Crystal & Symmetry & Case & lab value & Method & V/N [Å^3/atom] \\
\hline
MgIn2SeSTe2 & No. 7 & - & - & HSE & 31.8 \\
BaSrAl$_{4}$S$_{4}$Se$_{4}$ & C222, orthorhombic & - & - & r²SCAN & 26.5 \\
C$_{7}$H$_{3}$ClN$_{2}$O$_{2}$ & P$\bar{1}$, triclinic & - & volume = 12.91 Å³/atom (294 K, diffraction) & PET-MAD-S 1.6+D3(BJ) (machine-learned potential) & 12.5 \\
W$_{3}$Sn & Pm$\bar{3}$n, cubic & - & - & r²SCAN & 16.8 \\
Pd$_{2}$SiGe$_{2}$ & R3m, rhombohedral & - & - & r²SCAN & 20.7 \\
CdRhBr$_{6}$ & R$\bar{3}$, rhombohedral & - & - & SevenNet-0 (machine-learned potential) & 29.4 \\
Sn$_{5}$Ge$_{3}$O$_{8}$ & P4mm, tetragonal & +2.4% biaxial strain in the (001) plane & - & rev-vdW-DF2 & 17.0 \\
Cd3HgSeS3 & Ima2 & - & - & GGA-PBEsol & 25.8 \\
MgCdZnHgS4 & Pmm2 & - & - & r²SCAN & 23.3 \\
Cr2B & I4/mcm & at 1.5 GPa & Cr2B (I4/mcm) at ambient pressure: volume = 9.67 Å³/atom (diffraction) & PET-OMat-S (machine-learned potential) & 9.4 \\
ScNiLiAl & F$\bar{4}$3m, cubic & - & - & r²SCAN & 14.5 \\
TaVNi6 & Pmm2 & +3.6% biaxial strain in the (010) plane & - & r²SCAN & 12.0 \\
ZrTi$_{3}$Co$_{2}$Ni$_{2}$Ge$_{4}$ & Pm, monoclinic & at 1.5 GPa & - & GGA-PBEsol & 13.8 \\
Co5Ga3 & Cmmm & - & - & LDA & 11.0 \\
Zr$_{6}$RuRh & I4/mmm, tetragonal & - & - & GGA-PBEsol & 19.4 \\
FrKMnF$_{5}$ & Pmmm, orthorhombic & - & - & r²SCAN+rVV10 & 19.1 \\
Mn$_{3}$Pt$_{7}$ & C2/m, monoclinic & no spin & - & GGA-PBEsol & 13.7 \\
TaIr & P4/nmm, tetragonal & - & TaIr (Pmma): volume = 15.47 Å³/atom (diffraction) & PET-OMat-S (machine-learned potential) & 16.8 \\
Pd$_{3}$AuIn$_{5}$Sn$_{3}$ & Cm, monoclinic & - & - & SevenNet-0 (machine-learned potential) & 23.4 \\
ThZrTiO$_{6}$ & Cm, monoclinic & - & - & MACE-MPA-0 (machine-learned potential) & 14.3 \\
PbHgSeTe & P3m1 & - & - & BEEF-vdW & 40.1 \\
MgLaCuAsP & Cm, monoclinic & - & - & PET-OMAD-S (machine-learned potential) & 20.9 \\
LaAgSbF & P4/nmm & - & - & PET-MAD-S 1.6 (machine-learned potential) & 21.5 \\
AlB$_{5}$N$_{5}$P & P$\bar{6}$m2, hexagonal & - & - & r²SCAN+rVV10 & 12.3 \\
delafossite AgGaO$_{2}$ & R$\bar{3}$m, rhombohedral & - & AgGaO2 (Pna21): volume = 13.59 Å³/atom (293 K, diffraction) & r²SCAN & 12.0 \\
B-Nb$_{2}$O$_{5}$ & - & - & volume = 11.91 Å³/atom (diffraction) & r²SCAN & 12.1 \\
La$_{3}$NiN$_{3}$ & P4/mmm, tetragonal & - & - & r²SCAN & 17.6 \\
Y5HfZn6 & Immm & - & - & r²SCAN & 21.6 \\
Nb$_{3}$B$_{2}$ & P4/mbm, tetragonal & +2% uniaxial strain along [110] & - & PET-MAD-S 1.6 (machine-learned potential) & 12.9 \\
SnGe$_{3}$Si$_{6}$ & Imm2, orthorhombic & - & - & GGA-PBEsol & 22.0 \\
PtCuGaAl & F$\bar{4}$3m, cubic & - & - & rSCAN & 13.9 \\
NpNi2Pb2 & I4/mmm & - & - & r²SCAN & 21.6 \\